Computed values

Q: What does PBEsol give for orthorhombic AuCd2Pd in Fmmm?
A: The mean atomic volume is 17.3 Å³/atom.

Q: What does BEEF-vdW give for orthorhombic ZnAu in Pmma?
A: The mean atomic volume is 16.7 Å³/atom.
Experiment gives ZnAu (Pm-3m) a volume of 16.23 Å³/atom (diffraction).

Q: What does PET-MAD-S 1.6 (machine-learned potential) give for monoclinic Sn2GeC5 in Pm?
A: The mean atomic volume is 15.3 Å³/atom.

Task: estimate the r2SCAN result for Cs2WO2S2 in C2/c (-2.25% biaxial strain in the (001) plane).
Answer: mean atomic volume 28.4 Å³/atom